DFT results

Q: What does HSE06+D3 give for cubic silver molybdate (remark: D3 may have made this false)?
A: The ΔEf is -1.12 eV per atom.
In experiments on it, the formation enthalpy is -840.6 kJ/mol (298.15 K).

Q: What does PBE give for filled skutterudite LaRu4Sb12?
A: The C33 is 188 GPa, the C44 is 39.1 GPa and the C66 is 39.1 GPa.

Q: What does HSEsol give for rock-salt rubidium chloride [Fm-3m, No. 225]?
A: The high-frequency relative permittivity is 2.27.
Experimentally, RbCl (Fm-3m) has an electronic permittivity of 2.18 (rock-salt, 300 K).

Task: estimate the PBEsol result for CeIn3 intermetallic [Pm-3m, No. 221].
Answer: local spin moment on Ce 0.65 Bohr magnetons
In experiments on CeIn3 (Pm-3m), the ordered moment is 0.6 μB (for Ce, neutron scattering).